lithium palladium antimonide Li2PdSb (space group #216)
functional: PET-OMAD-S (machine-learned potential)
volume: 15.6 Å³/atom

NiSi2 (space group Fm-3m), +1.2% biaxial strain in the (111) plane
functional: HSE06
softest optical mode frequency at q = 0 (negative if unstable): 295.8 cm-1

Cu2CdSnSe3Te (space group #8), -1.5% (010) biaxial strain
functional: PBEsol
volume: 24.9 Å³/atom

gallium aluminum nitride Ga3AlN4 (space group #38), ε_[001] = +1.5%, uniaxial
functional: r2SCAN
volume: 11.2 Å³/atom

strontium hafnium sulfide Sr2HfS4 (space group #139), constrained to the Ba2HfS4 lattice
functional: r2SCANh
onset energy of strong light absorption (abs. coeff. 10/μm): 3.002 eV
589 nm reflectivity: 20.58 %
optical constant n at 589 nm: 2.660
imaginary refractive index (589 nm): 0.010
optical constant n at 193 nm: 2.281
imaginary refractive index (193 nm): 1.375

Sr4Au4As3P (space group Imm2)
functional: PBEsol
ΔHf: -0.80 eV per atom

Hg4SeTe3 (space group #115)
functional: LDA
remark: without LO-TO splitting
top zone-centre optical mode: 157 cm-1

scandium aluminum nitride Sc3AlN4 (space group #221), P = 6 GPa
functional: LC-ωPBE
calculated Eg (direct): 6.276 eV

intermetallic TiPdAu (space group #107)
functional: r2SCAN
ΔHf: -0.63 eV per atom

intermetallic CaPdCuGa (space group #160)
functional: N12-SX
DOS within ~0.2 eV of EF: 0.374 states/eV per atom
mean carrier speed at the Fermi energy: 8.915 10⁵ m/s

Rb2TeO3 (space group #150), +0.75% (0001) biaxial strain
functional: HSE06+BSE
lowest direct exciton binding energy: 1.838 eV
E_opt (first bright exciton): 3.403 eV
refractive index n at 589 nm with electron-hole interaction: 1.822

Rb5AgSOTe (space group #99)
functional: mBEEF
ΔHf: -1.09 eV per atom

Cs2ThBr2Cl3I (space group #42)
functional: r2SCAN
volume: 40.2 Å³/atom

AlPN2 (space group #115), constrained to the AlBN2 lattice
functional: TPSS
DOS within ~0.2 eV of EF: 0.332 states/eV per atom

TaAuAl (space group P-62m)
functional: SevenNet-0 (machine-learned potential)
remark: without LO-TO splitting
top zone-centre optical mode: 299 cm-1

Mg3HfZr2N6 (space group C2/m)
functional: r2SCAN+D3(BJ)-ATM
calculated bandgap energy: 1.48 eV

niobium vanadium fluoride NbVF6 (space group #139), +4.5% equibiaxial strain in (001), other strain components zero
functional: MACE-MPA-0 (machine-learned potential)
highest Γ-point phonon frequency of the simulation cell: 490.8 cm-1
total energy per atom referenced to zero strain: 38.60 meV atom⁻¹
mean in-plane stress σ∥ (positive = tensile): 6.748 GPa

magnesium palladium telluride MgPdTe (space group #216)
functional: r2SCAN
calculated bandgap energy: 0.00 eV

AsSeCl (space group C2/m), at 1 GPa
functional: optB88-vdW
volume: 24.2 Å³/atom

VNi (space group Cmmm)
functional: WC
ΔHf: -0.14 eV per atom

Cs3BO3 (space group #176)
functional: LDA
volume: 26.8 Å³/atom

PbTiF6 (space group Fm-3m)
functional: r2SCAN
calculated Eg (direct): 4.215 eV

zinc-blende HgSe (space group #216), ε_[111] = -0.5%, uniaxial
functional: r2SCAN
remark: without LO-TO splitting
top zone-centre optical mode: 116 cm-1
experiment: unstrained HgSe (F-43m): highest zone-centre phonon = 133 cm⁻¹ (90 K, Raman scattering)

ZrTiCo2Cu2In2 (space group P-4m2)
functional: PBEsol
calculated bandgap energy: 0.00 eV